[DFT-PBE] intermetallic BaAl2Ga2 [I4/mmm], 1 + 1 superlattice: theoretical bandgap energy = 0.0 eV
[DFT-PBE] ordered W0.5Mo0.5Ni3 [P-6m2]: atomic volume = 12 A^3/atom
[PBE+D3(BJ)] vanadium(IV) sulfide, ultrathin sheet, two layers, turned 180°, S over a hollow: work function Φ = 6.0 eV
[MACE-MPA-0 (machine-learned potential)] hafnium cobalt phosphide Hf2CoP [P21/m]: atomic volume = 16 A^3/atom
[optB88-vdW] KLaHfTiO6 [Pm], 1 + 1 superlattice: atomic volume = 13 A^3/atom
[DFT-PBEsol] rubidium sodium lithium selenide RbNaLi2Se4 [P-3m1], 2 + 2 superlattice: hole effective mass mh* harmonically averaged over directions = 0.881 mₑ
[DFT-PBE] RuTiSrBaO6 [P4/mmm], 2 + 2 superlattice: formation energy per atom = -2.5 eV atom⁻¹
[r²SCAN+rVV10] BiSbSTe2, sheet (remark: doubtful): IP = 6.3 eV
[PBE+D3(BJ)] Cr2S2Se, ultrathin sheet, two layers, parallel, S over Cr: length of lattice vector a = 3.409 Å, mean nearest-neighbour distance = 2.247 Å, vertical height h between the lowest and highest atoms = 16.35 Å, center-to-center interlayer distance = 9.651 Å
[DFT (r2SCAN)] InSbSeTe2, sheet, two layers, turned 180°, Te over Se (remark: doubtful): IP = 5.6 eV
[DFT (LDA)] MoS2, sheet, two layers, parallel, S over S: IP = 6.0 eV
[PBE+D3(BJ)] WMoS2Se2 [P3m1], 2 + 2 superlattice: theoretical bandgap energy = 0.6 eV; vs expt.: WMoS2Se2 (alloy, P63/mmc): optical gap 1.74 eV (nanostructure, UV-Vis absorbance)
[MACE-MPA-0 (machine-learned potential)] titanium chromium nitride TiCrN2 [P4/nmm], 2 + 2 superlattice (remark: not the ground state): G_VRH = 96.32 GPa, E_VRH = 248.8 GPa, Poisson's ratio νH in the Hill approximation = 0.291, polycrystalline longitudinal sound velocity = 7.492 km/s, polycrystalline shear wave velocity = 4.064 km/s, Debye temperature ΘD from the average sound velocity = 646.6 K
[hybrid DFT (HSE06)] ScSbTe3, sheet, two layers, turned 180°, Te over Sb (remark: doubtful: the step to a band edge, which was taken from another method's bands, may not hold here): theoretical bandgap energy = 0.3 eV
[PBE+D3(BJ)-ATM] titanium tungsten oxide TiWO4 [Cmmm], 1 + 1 superlattice: atomic volume = 11 A^3/atom
[DFT-PBEsol] YNiIr [Imma], 1 + 1 superlattice: theoretical bandgap energy = 0.0 eV
[PBE+D3(BJ)] InTe, sheet, two layers, parallel, Te over Te: conduction band minimum below the vacuum level = 3.9 eV
[DFT-PBE] intermetallic Ta2MoCo [Fm-3m]: atomic volume = 16 A^3/atom
[r²SCAN+D3(BJ)] SiSSe, ultrathin sheet, two layers, turned 180°, Se over Se (remark: doubtful): conduction band minimum below the vacuum level = 5.5 eV
[PBE+D3(BJ)] HfCl4 [P2/c]: formation energy per atom = -2.0 eV atom⁻¹; vs expt.: formation enthalpy -991.9 kJ/mol (298 K)
[DFT-PBE] Ta2Ti2CN [Cmmm], 1 + 1 superlattice: density of states N(E) averaged over approximately EF ± 0.4 eV = 0.490 states/eV per atom
[DFT-PBE] marcasite-type ruthenium diantimonide: atomic volume = 22 A^3/atom; vs expt.: volume 21.05 Å³/atom (diffraction)
[PET-OMat-S (machine-learned potential)] SnMoNi6 [Pmm2], 1 + 1 superlattice: compression modulus = 193 GPa
[r²SCAN+rVV10] WSSe, ultrathin sheet, two layers, turned 180°, S over W (remark: doubtful): IP = 4.5 eV